Calculated properties

Task: estimate the DFT (PBEsol) result for BaPd2P2 (P4/mmm).
Answer: density of states within about 0.2 eV of the Fermi level 0.358 states/eV per atom

Q: What does mBJ give for yttrium tantalum oxide (YTaO4) (P21, #4) (remark: doubtful)?
A: The hole mass (harmonic mean over directions) is 2.086 m_e.

Task: estimate the PET-OMAD-S (machine-learned potential) result for tetragonal SrC2.
Answer: volume 18.4 Å³ per atom
In experiments on SrC2 (I4/mmm), the volume is 19.09 Å³/atom (diffraction).

Q: What does DFT (PBE) give for CoGaSn2 (Cmce)?
A: The largest spin moment on one atom is 0.000 μB.

Task: estimate the DFT (PBE) result for zinc indium gallium oxide (Zn3InGaO6) (R3m, #160) (+3% strain along the [0001] axis, no transverse cell relaxation).
Answer: calculated band gap 0.80 eV
In the lab, Zn3InGaO6 (amorphous) shows an optical gap of 2.95 eV (298 K, nominal target composition, film Zn content differs, Tauc plot).

Q: What does r2SCAN meta-GGA give for ordered W0.25Mo0.75Te2 (Imm2, #44) (uniaxial strain ε = +1.5% along [001])?
A: The hole mass (harmonic mean over directions) is 1.259 m_e.

Task: estimate the DFT (PBE) result for Sr2Hg2CTe (P-6, #174) (at 1.5 GPa).
Answer: lattice constant a 7.905 Å, lattice constant c 8.747 Å, density 7.536 g/cm³, mean distance to the nearest neighbour 2.875 Å, shortest distance from Te to its first shell of neighbours 3.161 Å and longest distance from Te to its first shell of neighbours 3.461 Å

Task: estimate the MACE-MPA-0 (machine-learned potential) result for NiCo5Pd2 intermetallic (P3m1, #156).
Answer: elastic constant C44 54.49 GPa

Task: estimate the DFT (PBEsol) result for HfZrC2 (P4/mmm).
Answer: lattice constant a 3.280 Å, lattice constant c 4.638 Å, density 9.776 g/cm³, mean distance to the nearest neighbour 2.319 Å, shortest distance from Zr to its first shell of neighbours 2.319 Å and longest distance from Zr to its first shell of neighbours 2.319 Å

Q: What does r2SCAN meta-GGA give for lanthanum rhodium silicide (LaRhSi3) (I4mm, #107) (+1.2% shear deformation between [100] and [001])?
A: The density of states within about 0.2 eV of the Fermi level is 0.335 states/eV per atom, the energy relative to the unstrained cell is 0.568 meV/atom and the shear stress is 0.852 GPa.

Task: estimate the PET-OMat-S (machine-learned potential) result for GaBC (P-6m2, #187).
Answer: formation energy 0.24 eV per atom

Task: estimate the DFT-LDA result for TiTaWMo intermetallic (Cmm2, #35) ((010) in-plane biaxial strain of -0.8%).
Answer: calculated band gap 0.00 eV

Task: estimate the DFT-LDA result for WVS3Se (P3m1, #156) (uniaxial strain ε = +1% along [11-20]).
Answer: density of states within about 0.2 eV of the Fermi level 0.367 states/eV per atom, spin polarisation near the Fermi level -21.13 % and largest spin moment on one atom 0.664 μB

Task: estimate the r2SCAN meta-GGA result for tantalum palladium sulfide (Ta2PdS6) (C2/m, #12).
Answer: density of states within about 0.2 eV of the Fermi level 0.100 states/eV per atom

Q: What does rVV10 give for ordered ReSe0.5Te1.5 (P3m1, #156) (at 6 GPa)?
A: The density of states within about 0.2 eV of the Fermi level is 0.689 states/eV per atom.

Task: estimate the DFT-LDA result for wurtzite InSb.
Answer: volume 33.7 Å³ per atom
In experiments on InSb (F-43m), the volume is 33.85 Å³/atom (diffraction).